When a Si atom occupying a Ge lattice site (8-fold site) in Ca5Ge3O (space group Fmmm) (1 in 12) is calculated with DFT (r2SCAN), the lattice constant a is 10.93 Å, the lattice constant b is 10.95 Å, the lattice constant c is 14.72 Å, the mean distance from the doped site to its 8 nearest neighbours is 3.211 Å and the change in volume per atom is -0.070 %.

We ran PBEsol+DMFT on the neutral S vacancy (site 2 of 3) in Co3NiAs3S5 (space group R3) (24-atom cell) and found that its largest lasting moment of a d shell in the paramagnet is 0.484 μB and its largest instantaneous moment of a d shell is 1.426 μB.

We ran WC on Ti4CO3 (space group Pm-3m) and found that its density of states within about 0.4 eV of the Fermi level is 0.579 states/eV per atom and its highest zone-centre vibration of the computed cell is 612.7 cm⁻¹.

We ran hybrid DFT (HSE06) on a Sn atom occupying a Cr lattice site (site 2 of 4) in Cr2WMoN4 (space group P3m1) (25% Sn) and found that its density of states within about 0.4 eV of the Fermi level is 0.244 states/eV per atom, its spin polarisation near the Fermi level is -19.87 %, its net spin moment of the cell is 7.915 μB and its largest spin moment on one atom is 2.527 μB.

We ran hybrid DFT (HSE06) on the (110) surface of Y2AuAg3 (space group P4mm) (5.2 Å film) and found that its calculated band gap is 0.00 eV.

When the CsRbHCl(11-20) surface (space group R3m) (6.8 Å film) is calculated with DFT (r2SCAN), the electron affinity is 0.54 eV.

When the YPtNi(10-10) surface (space group P-62m) (17.6 Å film) is calculated with DFT (r2SCAN), the surface energy is 1.70 J/m².

When the (100) surface of LaRu2Si2N (space group I4/mmm) (4.1 Å film) is calculated with hybrid DFT (HSE06), the calculated band gap is 0.00 eV.

We ran DFT (r2SCAN) on the HfW2TiO8(100) surface (space group Imm2) (10.1 Å film) and found that its work function is 4.11 eV.

When the neutral Ni vacancy (12-fold site) in Ni6BSi2 (space group P31m) (27-atom cell, from the pure elements) is calculated with hybrid DFT (HSE06) (remark: doubtful: it includes the strain energy of another functional's geometry), the defect formation energy is 1.70 eV.

We ran DFT (PBEsol) on the LiBaBi(11-20) surface (space group P63/mmc) (5.0 Å film) and found that its surface energy is 0.56 J/m².

When Mg2Cd2Zn4Te3Se5 (space group Pm) is calculated with PET-OMat-S+D3(BJ) (machine-learned potential), the volume is 27.1 Å³ per atom.

When the KO(110) surface (space group Cmce) (9.6 Å film) is calculated with hybrid DFT (HSE06), the electron affinity is 0.72 eV.

When a neutral Ru-on-Al antisite (next to 4 Rh and 4 Ru) in Ru2Rh3CoAl6 (space group I4/mmm) (24-atom cell) is calculated with HSE12s, the density of states within about 0.4 eV of the Fermi level is 0.228 states/eV per atom, the spin polarisation near the Fermi level is -0.02 % and the largest spin moment on one atom is 1.968 μB.

When a neutral Sr vacancy in Sr2Ag3InGa4 (space group P-4m2) (30-atom cell) is calculated with r2SCAN+SOC, the density of states within about 0.4 eV of the Fermi level is 0.462 states/eV per atom.

When YRuIrSi2 (space group I-4m2) is calculated with rev-vdW-DF2, the density of states within about 0.4 eV of the Fermi level is 0.349 states/eV per atom.

We ran DFT (PBEsol) on a Pt atom occupying a Pd lattice site in 1T-PdSe2 (space group P-3m1) (1 in 9) (remark: doubtful: it includes the strain energy of another functional's geometry) and found that its substitution energy is -0.24 eV.

When K substituting for Ca in CaAgAsO4 (space group I-4) (1 in 4) is calculated with TPSS (remark: doubtful: it includes the strain energy of another functional's geometry), the substitution energy is 3.68 eV.

When the scheelite-type CaMoO4(101) surface (space group I41/a) (4.7 Å film) is calculated with AM05, the ionization potential is 6.83 eV.

We ran DFT (r2SCAN) on WRh3 (space group I4/mmm) and found that its density of states within about 0.2 eV of the Fermi level is 0.684 states/eV per atom.

When a Ni atom occupying a Rh lattice site in LaRhC2 (space group P41) (1 in 8) is calculated with optB86b-vdW (remark: doubtful: it includes the strain energy of another functional's geometry), the substitution energy is 0.14 eV.

We ran DFT-LDA on the neutral Si vacancy in LaAl2Si2 (space group P-3m1) (45-atom cell) and found that its density of states within about 0.4 eV of the Fermi level is 0.386 states/eV per atom.

When Ti5InGa2 (space group I4/mcm) is calculated with optPBE-vdW, the density of states within about 0.4 eV of the Fermi level is 1.321 states/eV per atom.

Experiment gives TbCo3B2 (P6/mmm) an ordered moment of 5.4 μB (for Tb, neutron scattering). We ran DFT (PBEsol) on TbCo3B2 (space group P6/mmm) and found that its density of states within about 0.4 eV of the Fermi level is 1.329 states/eV per atom, its spin polarisation near the Fermi level is -63.86 % and its largest spin moment on one atom is 6.001 μB.